formula; symmetry; system; functional; remark; result; experimental value
Ag2ZnPbTe4; I-42m; at 3 GPa; hybrid DFT (HSE06); -; mean atomic volume 31.1 Å³ per atom; -
ScGaAl3N5; Imm2; -; DFT-PBEsol; -; "isotropic shear modulus μ (Hill approximation) 81.15 GPa; E_VRH 212.4 GPa; Poisson's ratio νH in the Hill approximation 0.308; longitudinal sound velocity vl (polycrystalline) 8.684 km/s; isotropic aggregate VS 4.571 km/s"; -
TiAgF6; P-1; +0.5% biaxial strain in the (001) plane; DFT (r2SCAN); -; total magnetic moment per atom 0.12 Bohr magnetons per atom; -
TaPd₂; Immm; biaxially strained by +2.4% in the (001) plane; DFT-PBEsol; -; mean atomic volume 15.7 Å³ per atom; unstrained TaPd2 (Immm): volume 15.36 Å³/atom (diffraction)
BaCu₂SnS₃Se; P1; -; hybrid DFT (HSE06); -; "crystallographic density Dx 4.616 g/cc; ⟨dNN⟩ 2.411 angstrom; cell length a 6.312 angstrom; b-axis length 6.416 angstrom; c-axis length 6.565 angstrom; avg. distance from Cu to its 5 NNs 2.736 angstrom"; -
ordered In₀.₅Ga₀.₅Sb; P4/nmm; -; DFT (LDA); -; density of states within about 0.4 eV of the Fermi energy 0.399 states/eV per atom; -
ordered KMg₀.₅Zn₀.₅As; P4̄m2; -; PET-OMAD-S (machine-learned potential); -; bulk modulus B 29 GPa; -
Ca₃ZnO₄; Cmmm; -; DFT-PBEsol; -; "mean electronic dielectric constant ε∞ 4.262; n∞ (orientational average) 2.064"; -
Hf₂MnFeRu₄; I4/mmm; -; DFT-PBEsol; -; bulk modulus B 218 GPa; -
RbZn2BO3Cl2; R32; -; DFT (r2SCAN); -; "frequency of the lowest Γ-point optical mode (negative values denote imaginary frequencies) 38.08 1/cm; mean electronic dielectric constant ε∞ 2.392; n∞ (orientational average) 1.547; optical birefringence (extraordinary minus ordinary) -0.004"; -
MoNiSi₂; P4/nmm; -; DFT (r2SCAN); -; E_form -0.48 eV/atom; -
ordered MgSe₀.₂₅Te₀.₇₅; I4̄2m; biaxially strained by -1.6% in the (001) plane; evGW@r2SCAN; -; computed band gap 4.02 eV; -
Ga₂Al₄N₅P; P3m1; biaxially strained by +0.75% in the (112̄0) plane; DFT (r2SCAN); -; "density of states within about 0.4 eV of the Fermi energy 0.045 states/eV per atom; energy relative to the unstrained structure 1.479 meV/atom; ⟨σ∥⟩ (tension positive) 2.636 GPa"; -
NbZr3Ga2; Fmm2; -; DFT-PBEsol; without LO-TO splitting; maximum zone-center phonon frequency (no LO-TO splitting) 256 1/cm; -
Cd5S3Te2; I-4m2; -; Stillinger-Weber (force field); -; mean atomic volume 28.2 Å³ per atom; -
lithium orthoniobate; I4/mmm; under biaxial strain of +1.5% in the (110) plane, other dimensions fixed; r2SCAN+D3(BJ)-ATM; -; "energy relative to the unstrained structure 3.491 meV/atom; ⟨σ∥⟩ (tension positive) 4.118 GPa"; -
InGa₃NP₂As; Pmm2; biaxially strained by +1.5% in the (001) plane; DFT-PBEsol; without LO-TO splitting; maximum zone-center phonon frequency (no LO-TO splitting) 543 1/cm; -
ordered Cd₀.₄Hg₀.₄Zn₀.₂Se; Cm; biaxially strained by +1.5% in the (001) plane; DFT-PBEsol; -; frequency of the lowest Γ-point optical mode (negative values denote imaginary frequencies) 24.39 1/cm; -
AgAsSnS₄; Imma; -; HISS+SOC; -; computed band gap 1.21 eV; -
Ta4Nb3; R-3m; -; DFT (r2SCAN); -; E_form 0.00 eV/atom; -
Ag₂HgGeS₂Te₂; C2; uniaxial strain ∥ [010]: -3%; DFT-PBEsol; -; mean atomic volume 26.1 Å³ per atom; -
TiTaMnIr; F-43m; -; AM05; -; mean atomic volume 14.3 Å³ per atom; -
ordered Ga₀.₈In₀.₂As; I4̄m2; -; DFT (r2SCAN); -; mean atomic volume 23.8 Å³ per atom; -
Na₂AgF₃; Immm; -; DFT (r2SCAN); -; static k value 6.8; -
ordered Ca₃Mg₀.₅Cd₁.₅In; I4mm; same cell size and shape as Ca₆MgCd₃Al₂; DFT (r2SCAN); -; "⟨dNN⟩ 3.273 angstrom; mean In-site bond distance (CN = 8) 3.291 angstrom"; -
NiIn₄Cu₂; I4/mmm; -; DFT (r2SCAN); -; E_form 0.00 eV/atom; -
BaSr2As2; P-3m1; -; DFT-PBEsol; -; "crystallographic density Dx 4.379 g/cc; ⟨dNN⟩ 3.147 angstrom; cell length a 5.093 angstrom; c-axis length 7.805 angstrom; avg. distance from Sr to its 11 NNs 3.666 angstrom; avg. distance from Ba to its 11 NNs 3.720 angstrom"; -
B20 PtAl; P213; +3.6% uniaxial strain along [111]; AM05; -; "density of states within about 0.2 eV of the Fermi energy 0.209 states/eV per atom; energy relative to the unstrained structure 11.34 meV/atom; uniaxial tensile stress (negative in compression) 6.933 GPa"; -
In5SnBi3Te; P1; -; MACE-MPA-0+D3(BJ) (machine-learned potential); -; mean atomic volume 36.9 Å³ per atom; -
TaMoCuPt; Pmmm; -; DFT-PBEsol; -; "isotropic aggregate VS 2.390 km/s; θD from the mean sound velocity 325.9 K"; -
Li₃RhO₄; Cmmm; biaxially strained by +1% in the (010) plane; DFT (r2SCAN); -; "highest zone-center phonon frequency of the computed cell 682.7 1/cm; largest on-site spin moment 0.933 μ_B; energy relative to the unstrained structure 0.967 meV/atom; ⟨σ∥⟩ (tension positive) 1.728 GPa"; -
V₂Se₃; R3̄c; -; DFT (r2SCAN); "not the ground state; doubtful"; "crystallographic density Dx 6.088 g/cc; ⟨dNN⟩ 2.473 angstrom; cell length a 6.182 angstrom; c-axis length 16.75 angstrom; mean V-site bond distance (CN = 6) 2.504 angstrom"; -